HfZrSe3Te (#156), -2.25% uniaxial strain along [1-100], other dimensions held / rVV10 / density of states within about 0.2 eV of the Fermi level: 0.211 states/eV per atom / energy relative to the unstrained cell: 3.885 meV/atom / uniaxial stress, positive in tension: -2.047 GPa
L10 CoPd / LDA (VWN) / net magnetic moment: 1.1 μB per atom [experimental value: CoPd (Fm-3m): saturation moment per atom = 1.16 μB (extrapolated to 0 K and infinite field, magnetic induction)]
Ba2RuAlO6 (#225) / HSE06 (remark: not the ground state; doubtful: the differences between the cells may be largely numerical noise or rounding; without LO-TO splitting) / highest zone-center phonon frequency: 751 cm⁻¹
Hf2SnSe6 (#164), +1% biaxial strain in the (0001) plane / HSE06+D3 (remark: without LO-TO splitting) / highest zone-center phonon frequency: 268 cm⁻¹
VGaF6 (R-3), +0.75% biaxial strain in the (0001) plane / PBEsol+U+SOC / net magnetic moment: 0.2 μB per atom
Al2Ga2PAsSb2 (#38) / LDA / volume: 25 Å³ per atom
scandium niobate (#36), +2.4% biaxial strain in the (001) plane, other dimensions held / HSE06 / calculated band gap: 4.5 eV [experimental value: unstrained ScNbO4 (monoclinic wolframite-type, P2/c): band gap = 4.8 eV (powder, UV-vis diffuse reflectance)]
ilmenite-type zinc metatitanate (#148), +2.4% biaxial strain in the (0001) plane, other dimensions held / r2SCAN / lowest optical phonon at the zone centre (negative if imaginary): 117.7 cm⁻¹ / mean electronic relative permittivity: 5.340 / long-wavelength refractive index (mean over directions): 2.311 / birefringence (extraordinary less ordinary index): -0.259
AuNCO (#63) / GW (G0W0 from HSE06) / calculated smallest direct gap: 2.715 eV
NbSi3CGe3 (Pmm2) / PBEsol (remark: without LO-TO splitting) / highest zone-center phonon frequency: 656 cm⁻¹
Mg4TaNbN6 (#5) / r2SCAN / lattice constant a: 5.353 Å / lattice constant b: 9.257 Å / lattice constant c: 5.349 Å / density: 6.055 g/cm³ / mean distance to the nearest neighbour: 2.126 Å / β of the conventional cell: 109.7 °
Ca2CoPtN (#123) / PBEsol / resistivity times mean free path, ρλ (in the basal plane): 64.64 10⁻¹⁶ Ω m² / resistivity times mean free path, ρλ (along c): 7.126 10⁻¹⁶ Ω m² / Poisson's ratio (Hill average): 0.298 / longitudinal speed of sound in a polycrystal: 4.807 km/s / transverse speed of sound in a polycrystal: 2.580 km/s / elastic Debye temperature: 334.9 K
SrIn2Ag3 (#191) / MACE-MPA-0 (machine-learned potential) (remark: without LO-TO splitting) / highest zone-center phonon frequency: 148 cm⁻¹
Ir5Al4Ge (#123), +2% uniaxial strain along [110] / PBEsol / lowest optical phonon at the zone centre (negative if imaginary): 28.82 cm⁻¹
TiRuIrGa (#216) / rSCAN / density of states within about 0.2 eV of the Fermi level: 0.081 states/eV per atom
SnTe3 (#123) / vdW-DF3-opt1 (remark: doubtful) / density of states within about 0.2 eV of the Fermi level: 0.518 states/eV per atom / mean Fermi velocity: 9.236 10⁵ m/s
WMoRh6 (P-6m2) / vdW-DF2 (remark: doubtful: it includes the strain energy of another functional's geometry) / formation energy: -0.1 eV per atom
Hf2SnS6 (#164) / rVV10 / lowest optical phonon at the zone centre (negative if imaginary): 19.79 cm⁻¹
HfTi3C2N2 (Pmmm) / r2SCAN / density of states within about 0.2 eV of the Fermi level: 0.276 states/eV per atom
La3Y (#221) / LDA / volume: 32 Å³ per atom
Y2ScRh3Ni3In3 (Imm2), +1% biaxial strain in the (010) plane, other dimensions held / PET-OMAD-S (machine-learned potential) / lowest optical phonon at the zone centre (negative if imaginary): 56.11 cm⁻¹
Mo2GaC MAX phase (#194), +2% biaxial strain in the (0001) plane / PBEsol / lowest optical phonon at the zone centre (negative if imaginary): 83.78 cm⁻¹
GaAlB2Sb4 (#38) / HSE06 / calculated smallest direct gap: 0.527 eV
BiTeF (#186), +1% biaxial strain in the (0001) plane / PBEsol / static dielectric constant: 35
CsAlC2S6 (#148) / PBEsol (remark: doubtful) / mean electronic relative permittivity: 5.505 / long-wavelength refractive index (mean over directions): 2.346
LiCaBi (#186) / PET-OMAD-S+D3(BJ) (machine-learned potential) / volume: 30 Å³ per atom
In3NbTe2 (#139) / PBEsol (remark: without LO-TO splitting) / highest zone-center phonon frequency: 226 cm⁻¹
NaZnSeH (#166), -1.5% biaxial strain in the (11-20) plane / PBEsol (remark: without LO-TO splitting) / highest zone-center phonon frequency: 1658 cm⁻¹
α-PbO2-type germanium dioxide, +1.5% biaxial strain in the (001) plane, other dimensions held / PBEsol / static dielectric constant: 16 [experimental value: unstrained GeO2 (P42/mnm): static permittivity = 14.5 (single crystal, in the basal plane, infrared reflectance)]
CsYTe2 (#164) / SCAN+rVV10 / volume: 39 Å³ per atom
Mg2Hg3Se3Te2 (#160), -3% biaxial strain in the (0001) plane / B3PW91 / calculated band gap: 0.3 eV
Au2CdSiTe4 (#121) / PET-OMAD-S (machine-learned potential) / shear modulus (Hill average): 15.95 GPa / Young's modulus (Hill average): 43.60 GPa / elastic constant C11: 68.63 GPa / elastic constant C12: 49.38 GPa / elastic constant C13: 47.70 GPa / elastic constant C33: 65.28 GPa